Simulation summary

Crystal & Symmetry & System & Method & Remark & Result & experiment \\
\hline
ZnSe & - & -2% biaxial strain parallel to (001) & Stillinger-Weber (force field) & - & V/N 22.3 Å3/atom & unstrained ZnSe (F-43m): volume 22.55 Å³/atom (diffraction) \\
hexagonal WO$_3$ & P6/mmm & -1% biaxial strain parallel to (10$\bar{1}$0) & DFT-PBEsol & - & strain energy 5.546 meV/atom; average in-plane stress (σ$_{xx}$ + σ$_{yy}$)/2 (tensile > 0) -5.321 GPa & - \\
SrPbRu$_2$O$_6$ & Pmma & Pmma ordering, 67% unlike pairs & r2SCAN+rVV10 & - & magnetic moment per atom 0.40 μB per atom & - \\
Zr5NbC3N3 & P3m1 & - & DFT-PBE & - & V/N 12.3 Å3/atom & - \\
wurtzite InAs & P6$_3$mc & - & RPBE & - & bulk elastic modulus 45 GPa & InAs (cubic, F-43m): bulk modulus 58 GPa \\
TiF$_2$Cl$_2$ & Cmmm & -0.5% biaxial strain parallel to (010) & PBE0 & - & calculated bandgap energy 3.28 eV & - \\
HfTaAl$_2$ & P3m1 & - & PET-MAD-S 1.6 (machine-learned potential) & - & formation energy per atom -0.05 eV atom⁻¹ & - \\
La$_7$Ni$_3$ & P6$_3$mc & - & PET-OMat-S (machine-learned potential) & - & V/N 28.4 Å3/atom & volume 28.83 Å³/atom (diffraction) \\
Ba$_2$Cu$_2$VO$_5$ & Cmmm & - & PBE+U & - & highest spin moment of any atom 1.520 Bohr magnetons & - \\
CoPtSi$_2$ & Pmc2$_1$ & applied [100]–[010] shear of +1.12% & DFT-PBEsol & - & calculated bandgap energy 0.00 eV & - \\
K$_2$PdCl$_4$ & P4/mmm & - & DFT-PBEsol & - & V/N 28.5 Å3/atom & volume 28.77 Å³/atom (diffraction) \\
ScGa$_2$Al$_2$N$_5$ & C2/m & - & DFT-PBE & - & V/N 9.6 Å3/atom & - \\
PbFCl & F$\bar{4}$3m & - & HSE06@PBE & - & calculated bandgap energy 4.78 eV & PbFCl (P4/nmm): band gap 5.2 eV (single crystal, reflection spectroscopy) \\
CuCo2BiO4 & C2/m & at 10 GPa & DFT-PBEsol & - & V/N 10.6 Å3/atom & - \\
6H-ZnS & - & initial symmetry P63mc & DFT-PBE & - & V/N 20.2 Å3/atom & ZnS (4-layer polytype, P63mc): volume 19.81 Å³/atom (diffraction) \\
Mo2SeTe3 & P3m1 & - & GW (G0W0 from PBE) & doubtful & calculated smallest valence-to-conduction band gap at the same k-point 1.153 eV & - \\
thortveitite-type Zn$_2$V$_2$O$_7$ & - & - & DFT (r2SCAN) & - & lattice parameter a 6.503 Å; lattice constant b 8.494 Å; lattice constant c 4.987 Å; D$_{calc}$ 4.293 g/cm3; mean distance to the closest neighbouring atom 1.768 Å; ∠(a, c) of the conventional cell 104.6 deg & - \\
Zn$_7$S$_4$Se$_3$ & R3m & R3m ordering, 43% unlike pairs & DFT (r2SCAN) & - & V/N 20.9 Å3/atom & - \\
PtPdGeSi & Pmn2$_1$ & - & MACE-MPA-0 (machine-learned potential) & without LO-TO splitting & ω$_{max}$(Γ) 340 cm-1 & - \\
VAsBr & - & 2D sheet, +2% in-plane biaxial strain & DFT-PBE & doubtful & work function φ 4.05 eV & - \\
NbSeTe & - & 2D sheet & DFT-PBE & - & work function φ 4.63 eV & - \\
In$_2$GaAl$_4$P$_7$ & Imm2 & - & LAK & doubtful: it includes the strain energy of another functional's geometry & formation energy per atom -0.63 eV atom⁻¹ & - \\
BaSrTi$_2$O$_6$ & Fm$\bar{3}$m & - & DFT (r2SCAN) & - & calculated bandgap energy 2.22 eV & Ba0.5Sr0.5TiO3 (alloy, Pm-3m): optical gap 3.05 eV (film, spin-coated at 5500 rpm on Si, annealed at 850 C, Tauc plot from reflectance) \\
ordered ZnSe$_{0.5}$Te$_{0.5}$ & P3m1 & - & PBE0 & - & calculated bandgap energy 1.81 eV & ZnSe0.5Te0.5 (alloy, F-43m): band gap 2.3 eV \\